First-principles data

| compound | symmetry | system | lab value | method | result |
|---|---|---|---|---|---|
| Cr5Te8 | P-3m1 | - | - | r2SCAN+rVV10 | enthalpy of formation -0.4 eV per atom |
| Pa3SiN6 | Cmc21 | - | - | r2SCAN meta-GGA | total ms (with SOC) 0.93 μB per formula unit |
| La5Sc4 | I4/mmm | - | - | r2SCAN meta-GGA | C11 63.4 GPa; C12 4.6 GPa; C13 25.3 GPa; C33 51.1 GPa; C44 27.0 GPa; C66 9.8 GPa |
| Sr2Au3In5 | Cmc21 | - | - | r2SCAN meta-GGA | enthalpy of formation -0.6 eV per atom |
| Ti3Cu2In2 | Cmmm | - | - | r2SCAN meta-GGA | enthalpy of formation -0.2 eV per atom |
| C13SbN2H11Br2 | Cm | 121Sb Mössbauer parameters | - | r2SCAN+rVV10 | Sb isomer shift δ (vs. InSb) -5.41 mm/s; Sb quadrupole interaction eQV_zz 30.80 mm/s; EFG tensor eigenvalue Vzz for Sb -70.3 ×10²¹ V/m²; quadrupole asymmetry parameter for antimony 0.06 |
| Y4Ru3Ag | P4/mmm | - | - | r2SCAN meta-GGA | average Bader charge of Y 1.51 e; average Bader charge of Ru -1.65 e; average Bader charge of Ag -1.11 e |
| CaPtAs | I41md | - | - | r2SCAN meta-GGA | reflectance (λ = 450 nm) 37 %; reflectance (λ = 550 nm) 42 %; reflectance (λ = 633 nm) 45 %; reflectance (λ = 650 nm) 45 % |
| Pd14PtZn | P4/mmm | - | - | r2SCAN meta-GGA | Fermi-level DOS including spin-orbit effects 1.30 per eV per atom |
| K2PdS2 | Immm | - | - | GW (G0W0 from r2SCAN) | calculated band-gap energy 2.5 eV |
| NiCu3Al6 | P3m1 | - | - | r2SCAN meta-GGA | resistivity–mean free path product along the worst axis 18.5 ×10⁻¹⁶ Ω m² |
| CaZn2Sb2 | P-3m1 | - | - | r2SCAN+rVV10 | enthalpy of formation -0.6 eV per atom |
| RhPdGe2 | P21/m | - | - | r2SCAN meta-GGA | unscreened free-carrier plasma energy ħω_p 3.75 eV; minimum unscreened plasma energy over polarizations 2.72 eV; lowest plasmon energy ħω_pl 18.77 eV; opaque-surface solar absorptance α_sol 48 %; T_vis of a 10 nm film 23 %; width of the hyperbolic region 0.00 eV |
| K3Cu3Ta2Se8 | C2/c | - | - | r2SCAN+rVV10 | K 3p PDOS per atom integrated over occupied states 6.0; DOS-weighted average of E − E_VBM over occupied K 3p states -13.83 eV; Cu 3d PDOS per atom integrated over occupied states 9.7; DOS-weighted average of E − E_VBM over occupied Cu 3d states -2.01 eV; Ta 5d PDOS per atom integrated over occupied states 3.9; Se 4p PDOS per atom integrated over occupied states 4.7 |
| Mg2Ag9Sn | P4/mmm | - | - | r2SCAN meta-GGA | absorption cross section per unit volume of a small sphere in water from 400 to 700 nm 23 μm²/μm³; absorption cross section per unit volume of a small sphere in water from 700 to 1350 nm 1.6 μm²/μm³ |
| Cs2CaCdI6 | P-3m1 | - | - | r2SCAN+rVV10 | hull distance 7 meV/atom; cohesive energy (E_coh) 2.88 eV per atom; density 4.57 g/cm^3; formation energy per atom including spin-orbit coupling -1.487 eV per atom |
| Ca2FeCrO5 | Pnma | - | - | r2SCAN+U | Fe–O nearest-neighbor distance 1.86 Å; Cr–O nearest-neighbor distance 1.96 Å; Ca–O nearest-neighbor distance 2.32 Å |
| NiCu5 | Cm | - | - | r2SCAN meta-GGA | absorption cross section per unit volume of a small sphere in water from 400 to 700 nm 19 μm²/μm³; absorption cross section per unit volume of a small sphere in water from 700 to 1350 nm 3.8 μm²/μm³ |
| CsCd5Cl11 | C2/m | - | - | HSE06 hybrid DFT | calculated band-gap energy 4.5 eV |
| Rb2KSbS4 | I-42m | 121Sb Mössbauer parameters | - | r2SCAN+rVV10 | Sb isomer shift δ (vs. InSb) 2.78 mm/s; Sb quadrupole interaction eQV_zz 0.17 mm/s; EFG tensor eigenvalue Vzz for Sb -0.39 ×10²¹ V/m²; quadrupole asymmetry parameter for antimony 0.00 |
| Li7OsO6 | P1 | - | - | r2SCAN meta-GGA | average spin moment per Os atom including induced moments 3 Bohr magnetons |
| AgBi2InS5 | Cmc21 | - | - | r2SCAN shifted to the HSE06 gap | real part of the refractive index for E ∥ a at 589 nm 3.43; refractive index at 589 nm for light polarized along b 3.37; refractive index nc at 589 nm 3.24 |
| TaMoFe4 | F-43m | - | - | r2SCAN meta-GGA | tantalum site moment -0.26 Bohr magnetons; molybdenum site moment 0.44 Bohr magnetons; iron site moment 2.53 Bohr magnetons |
| PrCo4B | P6/mmm | - | - | r2SCAN meta-GGA | reflectance (λ = 450 nm) 54 %; reflectance (λ = 550 nm) 57 %; reflectance (λ = 633 nm) 58 %; reflectance (λ = 650 nm) 59 % |
| Ba3SnN | P63/mmc | - | - | r2SCAN+rVV10 | width of the hyperbolic region 0.06 eV; ⟨ε2^inter⟩ (800–2500 nm) 5.2 |
| C7H9NO4S | P-1 | - | - | r2SCAN+rVV10 | rigidity modulus 10.4 GPa; modulus of elasticity 26.6 GPa; Poisson's ratio (μ) 0.28; density 1.76 g/cm^3; incompressibility K 18.5 GPa; universal anisotropy 1.6 |
| Pt2Si | P-62m | - | Pt2Si (I4/mmm): volume = 15.49 Å³/atom (diffraction) | r2SCAN meta-GGA | atomic volume 15 Å3/atom |
| NiIr3Ga4 | I4/mmm | - | - | r2SCAN meta-GGA | Ni 3d projected DOS at the Fermi level (states/eV per Ni atom) 0.52; Ir 5d projected DOS at the Fermi level (states/eV per Ir atom) 0.28; Ga 4s projected DOS at the Fermi level (states/eV per Ga atom) 0.024; Ga 4p projected DOS at the Fermi level (states/eV per Ga atom) 0.14 |
| Zr2Ni2AlBi | I-42d | - | - | r2SCAN meta-GGA | average Bader charge of Zr 1.51 e; average Bader charge of Ni -1.76 e; average Bader charge of Al 1.13 e; average Bader charge of Bi -0.62 e |
| La5Ir3Ga2 | I213 | - | - | r2SCAN meta-GGA | Ga 4s PDOS per atom integrated over occupied states 1.2; normalized first moment of the occupied Ga 4s projected density of states about EF -6.53 eV; Ga 4p PDOS per atom integrated over occupied states 2.1; normalized first moment of the occupied Ga 4p projected density of states about EF -2.41 eV |
| Rb2KAgO | P4/mmm | - | - | r2SCAN+rVV10 | hole effective mass in the ab plane 1.1 m_e; mh* (∥ c) 12 m_e |
| Pd8Al2Si | C2/m | - | - | r2SCAN meta-GGA | Pd 4d PDOS per atom integrated over occupied states 9.3; normalized first moment of the occupied Pd 4d projected density of states about EF -3.02 eV; Al 3p PDOS per atom integrated over occupied states 2.0; normalized first moment of the occupied Al 3p projected density of states about EF -3.79 eV; Si 3p PDOS per atom integrated over occupied states 2.6; normalized first moment of the occupied Si 3p projected density of states about EF -4.34 eV |